Calculated properties

We ran r2SCAN+SOC on C2 In1 Sc4 Si1 (space group P-6m2) and found that its volume is 17.5 Å³ per atom.
When chalcopyrite CuAlTe2 (biaxial ε∥ = -1.6%, (001) plane) is calculated with HSE, the volume is 27.2 Å³ per atom.
When Ir is calculated with GGA-PBEsol, the volume is 14.0 Å³ per atom. Experimentally, Ir (Fm-3m) has a volume of 14.15 Å³/atom (diffraction).
We ran r2SCAN+D3(BJ)-ATM on RbHI2 (space group I4/mcm) and found that its volume is 36.9 Å³ per atom.
When Hf2 S1 Se5 Sn1 (space group Cm) is calculated with r2SCAN+D3(BJ), the volume is 25.5 Å³ per atom.
When As1 Bi1 In2 (space group I-42d) is calculated with GGA-PBEsol, the volume is 32.7 Å³ per atom.
We ran r²SCAN on Al1 Fe2 Sc2 (space group Immm) (remark: doubtful) and found that its volume is 17.0 Å³ per atom.
We ran GGA-PBEsol on La2Ag3Si (space group Pmm2) and found that its volume is 23.0 Å³ per atom.